1. Tc5N3 in P-6m2: r2SCAN formation energy -0.09 eV/atom
2. CrDyB4 in Pbam: PBEsol (remark: 4f moments left out) net magnetic moment μ 0.00 Bohr magnetons per atom
3. Ru2BaSi2 in I4/mmm: r2SCAN net magnetic moment μ 0.00 Bohr magnetons per atom
4. CaPd2Ge2 in I4/mmm: r2SCAN calculated density 7.05 g/cm^3, decomposition energy (negative if stable) -35 meV atom⁻¹, cohesion energy 4.34 eV/atom, DOS at the Fermi level 0.50 per eV per atom
5. Ga4Sr3O9 in P-1: r2SCAN net magnetic moment μ 0.00 Bohr magnetons per atom
6. BaNa4P2 in R-3m: r2SCAN+rVV10 net magnetic moment μ 0.00 Bohr magnetons per atom
7. PbO2 in I41/amd: HSE06 calculated minimum direct band gap 1.40 eV
8. AuScO2 in R-3m: HSE06 cell volume per atom 13.8 Å³/atom
9. MgCs2Ge4 in F-43m: HSE06 calculated electronic band gap 1.68 eV
10. Cs2GeF6 in Fm-3m: r2SCAN+rVV10, at 300 K with vibrations vibrationally corrected r²SCAN volume at 300 K 20.10 Å³/atom [measured: volume 20.18 Å³/atom (diffraction)]
11. BiTlP2S6 in P2_1: r2SCAN energy liberated on incorporation of O2 5.70 eV per molecule, first-step gravimetric O2 capacity 2.2 %
12. BaB2O3F2 in P31m: HSE06 cell volume per atom 11.0 Å³/atom
13. Au2RbCs in Pmmn: PBE calculated electronic band gap 2.25 eV
14. AlHg3F6 in R-3m: G0W0 with spin-orbit coupling calculated electronic band gap 3.82 eV
15. ZnCu2GeS4 in P-42c: r2SCAN formation energy -0.55 eV/atom
16. LiSrSb in P63/mmc: r2SCAN formation energy -1.13 eV/atom
17. Ir2NaB2 in Fddd: r2SCAN calculated density 9.99 g/cm^3, cohesion energy 5.94 eV/atom, DOS at the Fermi level 0.22 per eV per atom
18. Bi2PdK2 in Cmcm: r2SCAN+rVV10 shear modulus μ 11 GPa, E 27 GPa
19. V2O3 in Ibca: r2SCAN+U cell volume per atom 10.4 Å³/atom [measured: V2O3 (R-3c): volume 9.91 Å³/atom (diffraction)]
20. Ti2Mg3O7 in P-1: HSEsol net magnetic moment μ 0.00 Bohr magnetons per atom
21. ZnKSb in P6_3/mmc: PBE calculated density 3.87 g/cm^3, decomposition energy (negative if stable) -93 meV atom⁻¹, cohesion energy 1.97 eV/atom
22. Nb2PbS2 in P-3m1: PBE calculated electronic band gap 0.00 eV
23. Co3GeSi2 in P2_12_12_1: r2SCAN calculated density 7.69 g/cm^3, decomposition energy (negative if stable) 56 meV atom⁻¹, cohesion energy 4.86 eV/atom, DOS at the Fermi level 0.17 per eV per atom
24. CoB2O4 in Pc: r2SCAN+U largest atom-resolved magnetic moment 2.53 μB, volume magnetization μ0M 0.00 T, magnetic energy difference ΔE = E_other − EFM (lowest-energy other order) -8 meV per magnetic atom